{"formula": "Mn6TaO12", "sg": "R-3, rhombohedral", "xc": "r2SCAN+U", "energy of formation [eV/atom]": -2.14}
{"formula": "C15H18ClIN2O2Pt", "sg": "P-1", "xc": "r2SCAN+rVV10", "energy of formation [eV/atom]": -0.18}
{"formula": "FrN4", "sg": "P6/mmm, hexagonal", "xc": "r2SCAN+rVV10", "energy of formation [eV/atom]": -0.21}
{"formula": "Ba2Fe2As2N", "sg": "C2/m, monoclinic", "xc": "r2SCAN meta-GGA", "energy of formation [eV/atom]": -0.87}
{"formula": "Cs2GeSe3", "sg": "C2/m, monoclinic", "xc": "r2SCAN+rVV10", "energy of formation [eV/atom]": -1.07}
{"formula": "Nb14IrGa", "sg": "Cmmm, orthorhombic", "xc": "r2SCAN meta-GGA", "energy of formation [eV/atom]": -0.15}
{"formula": "C16H18CuN4O12", "sg": "P-1, triclinic", "xc": "r2SCAN+rVV10", "energy of formation [eV/atom]": -0.57}
{"formula": "Ac6US12", "sg": "R-3, rhombohedral", "xc": "r2SCAN+rVV10", "energy of formation [eV/atom]": -2.28}
{"formula": "cobalt(II) hydrogencyanamide", "sg": "Pnnm, orthorhombic", "xc": "r2SCAN meta-GGA", "energy of formation [eV/atom]": 0.06}
{"formula": "ZrTiCu2Sn4", "sg": "P4mm, tetragonal", "xc": "r2SCAN meta-GGA", "energy of formation [eV/atom]": -0.22}
{"formula": "Zr2Ni2Sn", "sg": "Cmmm, orthorhombic", "xc": "r2SCAN meta-GGA", "energy of formation [eV/atom]": -0.56}
{"formula": "WNCl3", "sg": "P-1", "xc": "r2SCAN+rVV10", "energy of formation [eV/atom]": -0.97}
{"formula": "YSc2Cu4Ge2Si2", "sg": "Immm, orthorhombic", "xc": "r2SCAN meta-GGA", "energy of formation [eV/atom]": -0.67}
{"formula": "Rb2CdP2O6", "sg": "R-3m, rhombohedral", "xc": "r2SCAN meta-GGA", "energy of formation [eV/atom]": -2.19}
{"formula": "Mg4NiZn", "sg": "I4/mcm, tetragonal", "xc": "r2SCAN meta-GGA", "energy of formation [eV/atom]": -0.06}
{"formula": "Er3Al5O12", "sg": "Ia-3d", "xc": "r2SCAN meta-GGA", "energy of formation [eV/atom]": -3.61}
{"formula": "Ca6Zn2Al", "sg": "Immm, orthorhombic", "xc": "r2SCAN meta-GGA", "energy of formation [eV/atom]": -0.17}
{"formula": "C17H16Br2N2O2Zn", "sg": "P-1, triclinic", "xc": "r2SCAN+rVV10", "energy of formation [eV/atom]": -0.14}
{"formula": "CrIr8", "sg": "I4/mmm, tetragonal", "xc": "r2SCAN meta-GGA", "energy of formation [eV/atom]": -0.09}
{"formula": "VRhIr2", "sg": "Ama2, orthorhombic", "xc": "r2SCAN meta-GGA", "energy of formation [eV/atom]": -0.52}
{"formula": "Cs3LaF6", "sg": "C2/m, monoclinic", "xc": "r2SCAN meta-GGA", "energy of formation [eV/atom]": -3.51}
{"formula": "Ba2Mg4InGe3", "sg": "P-4m2, tetragonal", "xc": "r2SCAN meta-GGA", "energy of formation [eV/atom]": -0.50}
{"formula": "CsGa2P5O16", "sg": "Pc, monoclinic", "xc": "r2SCAN meta-GGA", "energy of formation [eV/atom]": -2.35}
{"formula": "KNa2NiO2", "sg": "I4/mmm, tetragonal", "xc": "r2SCAN meta-GGA", "energy of formation [eV/atom]": -1.22}
{"formula": "Zr6GaBi", "sg": "Pm-3, cubic", "xc": "r2SCAN meta-GGA", "energy of formation [eV/atom]": -0.28}
{"formula": "ScMg2Zn6", "sg": "P6/mmm, hexagonal", "xc": "r2SCAN meta-GGA", "energy of formation [eV/atom]": -0.19}
{"formula": "RbMnICl6", "sg": "Cm", "xc": "r2SCAN+U+rVV10", "energy of formation [eV/atom]": -1.08}
{"formula": "Cs6OBr4", "sg": "R-3c", "xc": "r2SCAN+rVV10", "energy of formation [eV/atom]": -1.83}
{"formula": "InSnVCl6", "sg": "P312, trigonal", "xc": "r2SCAN+U+rVV10", "energy of formation [eV/atom]": -1.21}
{"formula": "Ni2MnSi", "sg": "P4/mmm, tetragonal", "xc": "r2SCAN meta-GGA", "energy of formation [eV/atom]": -0.40}
{"formula": "Ba2Sn3", "sg": "Cmce, orthorhombic", "xc": "r2SCAN meta-GGA", "energy of formation [eV/atom]": -0.67}
{"formula": "Ti2Ga", "sg": "Cmcm, orthorhombic", "xc": "r2SCAN meta-GGA", "energy of formation [eV/atom]": -0.40, "experiment": "Ti2Ga (P63/mmc): formation enthalpy = -117 kJ/mol, or -0.404 eV per atom (give or take 0.015, by high-temperature direct synthesis calorimetry)"}